Computed values

Compound	Space group	Case	Method	Remark	Volume [Å³ per atom]	expt.
1T-NiTe2	P-3m1	-	rev-vdW-DF2	-	22.6	volume = 22.94 Å³/atom (diffraction)
ordered Hf0.5Zr0.5	P-6m2	+3% biaxial strain in the (0001) plane	LDA	-	22.1	-
Fe3MnNiPt	P4mm	-0.75% biaxial strain in the (001) plane	PBEsol	doubtful	11.5	-
C4RhSc3	Immm	-	PBEsol	-	11.3	C4RhSc3 (C2/m): volume = 11.55 Å³/atom (diffraction)